Calculated properties

r2SCAN, from the Fermi surface run on tetragonal TiZr2Mg2 in I4/mmm, tetragonal finished: mean plasma frequency = 3.42 eV
r²SCAN run on FeSi-type RuGe finished: lattice thermal conductivity in its best direction at 300 K by the Boltzmann equation in r2SCAN = 8.93 W/(m K), share of the lattice thermal conductivity in r2SCAN at 300 K that is left in grains of 50 nm = 55.9 %
r²SCAN run on alpha-niobium subcarbide in Pnma, orthorhombic finished: phonon-limited resistivity at 300 K along the best direction in r2SCAN, with any correction for spin-orbit coupling = 29.26 μΩ cm
phonons alone in r2SCAN, at 300 K run on orthorhombic Ti4SiN2 in Cmcm, orthorhombic finished: mean free path of electrons at 300 K in r2SCAN, with any correction for spin-orbit coupling = 3.8 nm, phonon-limited resistivity at 300 K in r2SCAN, with any correction for spin-orbit coupling = 47.54 μΩ cm
strained cells' stresses (r2SCAN+rVV10) run on monoclinic As2TeSe2 in C2/m, monoclinic finished: longitudinal modulus, as AMSET was given it = 50 GPa
r²SCAN run on orthorhombic Pd2CaSi in Pnma, orthorhombic finished: bulk modulus = 110 GPa
strained cells' levels (r2SCAN, without spin-orbit coupling) run on tetragonal In2GeS in I-42d, tetragonal finished: holes' deformation potential = 1.0 eV
r²SCAN run on La2Rh in Pnma, (010) surface finished: work function = 2.79 eV
Boltzmann equation in the hybrid HSE06 run on 3R-copper gallium oxide finished: ratio of the best direction's lattice thermal conductivity to the worst's at 300 K by the Boltzmann equation in HSE06 = 1.85, lattice thermal conductivity in its worst direction at 300 K by the Boltzmann equation in HSE06 = 24.24 W/(m K), mean width of the phonons, as a share of their frequency, in HSE06 at 300 K = 1.5 %, mean lattice thermal conductivity at 300 K by the Boltzmann equation in HSE06 = 31.07 W/(m K)
r2SCAN+rVV10 run on tetragonal Sn2Ru in I4/mcm, tetragonal finished: magnetic moment = 0.00 μB/atom
r²SCAN run on ilmenite cadmium metastannate finished: lattice thermal conductivity along a at 300 K by the Boltzmann equation in r2SCAN = 9.27 W/(m K), lattice thermal conductivity along b at 300 K by the Boltzmann equation in r2SCAN = 9.27 W/(m K), lattice thermal conductivity along c at 300 K by the Boltzmann equation in r2SCAN = 6.43 W/(m K), free path beyond which half of the heat is carried at 300 K by the Boltzmann equation in r2SCAN = 77.6 nm, mean lattice thermal conductivity with one isotope of each element at 300 K by the Boltzmann equation in r2SCAN = 8.44 W/(m K), share of the heat-carrying phonons' scattering that is by four-phonon collisions at 300 K by the Boltzmann equation in r2SCAN = 8.4 %
a thermal average over PBEsol's bands (fitted to HSE06's, with spin-orbit coupling) run on PtSnS in P213 finished: holes' conductivity mass on HSE06's bands = 0.362 mₑ
Boltzmann equation in r2SCAN+rVV10, with P's mass set to 74.9 run on tetragonal cadmium silicon phosphide in I-42d, tetragonal, temperature: 300, mass of: P, mass: 74.9 finished: mean lattice thermal conductivity at 300 K by the Boltzmann equation in r2SCAN, with one element's mass changed = 11.88 W/(m K), lattice thermal conductivity in its best direction at 300 K by the Boltzmann equation in r2SCAN, with one element's mass changed = 12.29 W/(m K), lattice thermal conductivity in its worst direction at 300 K by the Boltzmann equation in r2SCAN, with one element's mass changed = 11.06 W/(m K), ratio of the best direction's lattice thermal conductivity to the worst's at 300 K by the Boltzmann equation in r2SCAN, with one element's mass changed = 1.11, mean lattice thermal conductivity with one isotope of each element at 300 K by the Boltzmann equation in r2SCAN, with one element's mass changed = 12.07 W/(m K), mean width of the phonons, as a share of their frequency, at 300 K by the Boltzmann equation in r2SCAN, with one element's mass changed = 0.77 %
r²SCAN run on chalcopyrite AgGaS2 in I-42d finished: electronic permittivity by r2SCAN = 6.24 [experimental value: electronic permittivity 5.7 (optical reflectivity)]
r2SCAN+rVV10 run on tetragonal GaHg2CuSe4 in I-4, tetragonal finished: formation energy = -0.40 eV/atom
derived from AMSET without the carriers' screening of phonons (r2SCAN's bands fitted to HSE06's, with spin-orbit coupling), and from the phonons' Boltzmann equation (r2SCAN+rVV10) run on kesterite-type copper zinc silicon sulfide finished: peak figure of merit with electrons at 300 K for the calculated lattice = 0.0226